DFT results

According to PBEsol, a (100)-oriented surface of silver tetrathiophosphate in No. 31 (7.5 Å thick layer) has an E_vac − E_CBM of 3.6 eV.
At the PBE+D3(BJ) level, NbWSeS₃ in No. 8 shows a theoretical density of 6.760 g/cm³, a ⟨dNN⟩ of 2.437 Å, a lattice parameter along the a axis of 11.33 Å, a b-axis lattice constant of 6.525 Å, a unit cell dimension c of 7.059 Å and a lattice angle β of the conventional cell of 121.7 deg.
At the PBE+D3(BJ) level, a sheet of MoWS4 in C2/m (2 layers) shows an E_vac − E_CBM of 4.1 eV.
According to HSE03, the (11-20) surface of LiScS2 in P-6m2 (17.4 Å film) has a calculated band gap Eg of 2.0 eV.
At the MACE-MPA-0+D3(BJ) (machine-learned potential) level, a neutral V_P center (site 5 of 6) in InGa₃B₂P₆ in No. 156 (relative to the pure elements, supercell of 36 atoms) shows a defect formation energy of 2.0 eV.
According to HSEsol, an atomically thin sheet of alpha-tin monoselenide in No. 62 (3 monolayers) has an ionization energy of 4.7 eV. Experimentally, SnSe (orthorhombic (GeS-type, Pnma)) has an ionisation energy of 4.92 eV ((100) face, XPS secondary cut-off).
According to LDA, a neutral V_Ge center in lead metagermanate in No. 161 (relative to the pure elements, supercell of 30 atoms) (remark: doubtful: it includes the strain energy of another functional's geometry) has a defect formation energy of 5.5 eV.
According to r2SCAN, a (110)-oriented surface of titanium mononitride (10.3 Å thick layer) has a calculated band gap Eg of 0.0 eV. In the lab, bulk TiN (rock-salt (B1), Fm-3m) shows a band gap of 0 eV (a metal, no gap).
According to PET-OMAD-S (machine-learned potential), GeSc₂SeTeS₂ in No. 44 has an E_form of -1.2 eV/atom.
At the LDA level, Hf₃SnZr₄S₁₆ in No. 12 (remark: doubtful: it includes the strain energy of another functional's geometry) shows an E_mix (ref. HfZrS₄ and SnZrS₄, both P2/m) of 8.656 meV atom⁻¹.
According to SCAN, a neutral Al_Y center in YAl₂N₃ in No. 164 (relative to the pure elements, supercell of 24 atoms) (remark: doubtful: it includes the strain energy of another functional's geometry) has a defect formation energy of 1.0 eV.
According to PET-OMat-S (machine-learned potential), the (10-10) surface of wurtzite ZnSe in P63mc (13.8 Å film) has a γ_surf of 0.3 J/m^2. In experiments on ZnSe (F-43m), the surface energy is 0.6 J/m² ((110) face, fracture energy, fracture experiments).
According to PBEsol, a (112̄0)-oriented surface of wurtzite cadmium sulphide (10.3 Å thick layer) has a calculated minimum direct band gap of 1.731 eV. Experimentally, bulk CdS (wurtzite, P63mc) has a band gap of 2.41 eV (300 K).
According to revPBE, an Ag_Ni center in B19′ NiTi (doped with 25% silver and biaxially strained by -1.5% in the (010) plane) has a density of states within about 0.4 eV of the Fermi energy of 1.113 states/eV per atom.
At the LDA level, a (111)-oriented surface of diamond (carbon) (6.2 Å slab, dangling bonds saturated with H) shows an E_vac − E_CBM of 1.2 eV.
At the PBE level, B20 manganese monogermanide shows a V/N of 13 A^3/atom.
According to PBEsol, a (111)-oriented surface of NaTl-type LiCd in No. 227 (11.5 Å thick layer) has a γ_surf of 1.2 J/m^2.
At the rSCAN level, A15 Mo₃Ir shows a density of states within about 0.4 eV of the Fermi energy of 1.042 states/eV per atom.
At the PBEsol level, L12-ordered CoNi₃ shows a density of states within about 0.4 eV of the Fermi energy of 1.388 states/eV per atom, a DOS spin polarization near EF of -72.68 % and a largest atomic spin magnetic moment of 1.676 μB. Measurements on CoNi3 (Fm-3m) find an ordered moment of 1.9 μB (for Co, neutron diffraction).
At the PBEsol level, H substituting for O (site 1 of 4) in LaYNb2O8 in C2 (6.25% H) (remark: doubtful) shows a net spin magnetic moment per cell of 1 μB and a largest atomic spin magnetic moment of 0.439 μB.
According to PET-OMAD-S (machine-learned potential), HfZr₃Si₃Ge in No. 6 has an elastic-constant Debye temperature TD of 433.5 K.
According to PBE, Mg₄PdZn in No. 12 has an E_form of -0.3 eV/atom.
According to LDA, a (112̄0)-oriented surface of TiCrSe₂ in No. 164 (3.6 Å thick layer) has a density of states at the Fermi level of 0.822 states/eV per atom, a DOS spin polarization near EF of -2.56 % and a largest atomic spin magnetic moment of 3.152 μB.
At the PBEsol level, a (101̄0)-oriented surface of rhombohedral copper scandium oxide (4.6 Å thick layer) shows a γ_surf of 2.1 J/m^2.